DFT results

Ni2In-type Mn2Sn by revTPSS → enthalpy of formation 0.04 eV atom⁻¹
MoSe2, sheet, -2% biaxial strain in its plane by GFN1-xTB (tight binding) → computed energy gap 1.54 eV
rhombohedral PbSnSTe (No. 160), (11-20) biaxial strain, ε_∥ = +2.4%, ε_⊥ = 0 by r2SCAN meta-GGA → computed energy gap 0.60 eV
3R-TaS2 (No. 160) by PBE+D3(BJ) → average volume per atom 18.7 A^3/atom; vs experiment: TaS2 (Fmm2): volume = 35.06 Å³/atom (diffraction)
Ti5TaO10 (Amm2) by DFT (PBEsol) → average volume per atom 11.5 A^3/atom
cubic PbHfO3 (Pm-3m) by BLYP → electron effective mass m* 0.28 mₑ
orthorhombic Si2GeO6 (No. 21), (001) biaxial strain, ε = +2% by PBE+D3(BJ) (remark: doubtful) → direction-averaged hole mass m_h (harmonic mean) 2.654 mₑ
rhombohedral ordered In0.5Ga1.5O3 (No. 148), R-3-type order, 50% pairs of dissimilar atoms by SevenNet-l3i5 (machine-learned potential) → energy relative to the R3 ordering 7.964 meV atom⁻¹
Mg2FeZn2O5 (C2/m) by PBE+U → enthalpy of formation -2.18 eV atom⁻¹
tetragonal LaOCl (No. 129), lattice fixed to that of YOCl by DFT (PBEsol) (remark: without LO-TO splitting) → highest phonon wavenumber at q = 0 (without LO–TO splitting) 520 cm^-1
Sb2AlP3 (Cc), on the lattice of In2AlP3 by DFT-LDA → mean density of states in a window of roughly ±0.4 eV centred on E_F 0.339 states/eV per atom
trigonal Ge2Si3C3Sn2 (No. 156) by MACE-MPA-0 (machine-learned potential) → stiffness matrix element C44 29.31 GPa, VRH Poisson's ratio 0.343, empirical Vickers hardness estimate 5.479 GPa, longitudinal sound velocity v_l (polycrystalline) 5.579 km/s, aggregate shear-wave velocity V_S 2.729 km/s, θ_D^el 353.9 K
alpha-Ti (No. 194) by DFT (PBEsol) → average volume per atom 16.6 A^3/atom; vs experiment: volume = 17.64 Å³/atom (diffraction)
MgZnO2 (Pmn21), +2% uniaxial strain along [010] by PET-OMat-S (machine-learned potential) → average volume per atom 12.9 A^3/atom
orthorhombic V3WSi8 (No. 71) by MACE-MPA-0 (machine-learned potential) → polycrystalline shear modulus in the Voigt-Reuss-Hill approximation 132.0 GPa, isotropic Young's modulus in the Voigt–Reuss–Hill (VRH) scheme 327.3 GPa
orthorhombic SrPbTi2O6 (No. 25), under +3% shear between [001] and [100] by r2SCAN meta-GGA → static relative permittivity 83.0; vs experiment: unstrained SrPbTi2O6 (alloy, P4mm): static permittivity = 813 (298 K, dielectric measurement at 100 Hz)